Simulation summary

gamma-TiCu (space group P4/nmm) by vdW-DF2 (remark: doubtful: it includes the strain energy of another functional's geometry) → ΔHf -0.07 eV per atom [experiment: formation enthalpy = -22.25 kJ/mol (calorimetry)]
Ge2SeS, 2D sheet by PET-OMat-S (machine-learned potential) → ΔHf -0.22 eV per atom
monoclinic SnGeSb4Se8 (space group Cm, monoclinic) by RPBE (remark: doubtful: it includes the strain energy of another functional's geometry) → ΔHf -0.13 eV per atom
tetragonal NbZrN2 (space group P4/mmm, tetragonal) by DFT-PBEsol → ΔHf -1.54 eV per atom
CaNiC2O6 (space group R-3) by PBE+U → ΔHf -2.18 eV per atom
tetragonal Ru2N (space group P4_2/mnm, tetragonal) by DFT-PBEsol → ΔHf 0.31 eV per atom
tetragonal Na2AgInP2 (space group P-4m2, tetragonal) by MS2 → ΔHf -0.27 eV per atom
CuS (space group Fm-3m) by r²SCAN+D3(BJ) → ΔHf -0.24 eV per atom [experiment: CuS (covellite, P63/mmc): formation enthalpy = -50.6 kJ/mol (298 K)]
Pb3S2Se (space group I4/mmm) by LAK → ΔHf -0.73 eV per atom
monoclinic Si3GeO8 (space group P2, monoclinic) by LAK → ΔHf -2.53 eV per atom
Mg2ZnO3 (space group Immm) by BLYP → ΔHf -2.59 eV per atom
monoclinic In4Al2N3As3 (space group Cm, monoclinic) by DFT-PBE → ΔHf -0.08 eV per atom
tetragonal BST50 (space group P4mm, tetragonal) by DFT-PBE → ΔHf -3.09 eV per atom
SiGe (space group C2/c) by optB88-vdW (remark: doubtful: it includes the strain energy of another functional's geometry) → ΔHf 0.03 eV per atom
Gd2Fe15Cu2 (space group R-3m) by PBE+U → ΔHf 0.04 eV per atom
monoclinic GaAlAs2 (space group Cm, monoclinic), Cm-ordered by PET-MAD-S 1.6 (machine-learned potential) → ΔHf -0.52 eV per atom
trigonal Pb3HgSTe3 (space group P3m1, trigonal) by DFT-PBEsol → ΔHf -0.17 eV per atom
BiAs3Se3Te3, sheet by rSCAN → ΔHf -0.07 eV per atom
hexagonal ScIn3C3 (space group P-6m2, hexagonal) by PET-OMat-S (machine-learned potential) → ΔHf 0.93 eV per atom
monoclinic Li4NbAu3O8 (space group C2/m, monoclinic) by SevenNet-l3i5 (machine-learned potential) → ΔHf -1.25 eV per atom
trigonal magnesium silicon nitride (space group P3m1, trigonal) by PET-OMat-S+D3(BJ) (machine-learned potential) → ΔHf -1.00 eV per atom
tetragonal Y2TiAlO6 (space group P4/mmm, tetragonal) by DFT-PBEsol → ΔHf -3.19 eV per atom
orthorhombic HfVNb2N4 (space group Pmm2, orthorhombic) by MACE-MPA-0 (machine-learned potential) → ΔHf -1.17 eV per atom
hexagonal BaAlSi (space group P-6m2, hexagonal) by PET-MAD-S 1.6 (machine-learned potential) → ΔHf -0.48 eV per atom
tetragonal titanium dioxide (space group P4_2/nmc, tetragonal) by MACE-MPA-0+D3(BJ) (machine-learned potential) → ΔHf -3.10 eV per atom [experiment: TiO2 (phase not stated): formation enthalpy = -944.7 kJ/mol, or -3.264 eV/atom (298 K)]
trigonal InBP2 (space group P3m1, trigonal) by PET-OMAD-S (machine-learned potential) → ΔHf 0.13 eV per atom
orthorhombic NbMo3O8 (space group Cmmm, orthorhombic) by DFT-r2SCAN (remark: doubtful: it includes the strain energy of another functional's geometry) → ΔHf -2.24 eV per atom
orthorhombic Pb2HfTiS6 (space group Pmm2, orthorhombic) by SevenNet-0 (machine-learned potential) (remark: doubtful: it relaxed to a cell whose proportions differ from the given one's by over 8%) → ΔHf -0.98 eV per atom
PbSi3O8 (space group Cmmm) by DFT (LDA) (remark: doubtful: it includes the strain energy of another functional's geometry) → ΔHf -2.44 eV per atom
Co3Au3InSn (space group Pmm2) by DFT-PBEsol → ΔHf 0.28 eV per atom
monoclinic Pb3SO6 (space group P2_1/m, monoclinic) by DFT-PBEsol (remark: doubtful: it includes the strain energy of another functional's geometry) → ΔHf -1.37 eV per atom [experiment: formation enthalpy = -1373.1 kJ/mol (298 K)]
rhombohedral Mg6ZnS7 (space group R-3m, rhombohedral) by DFT-PBE (remark: doubtful: it includes the strain energy of another functional's geometry) → ΔHf -1.28 eV per atom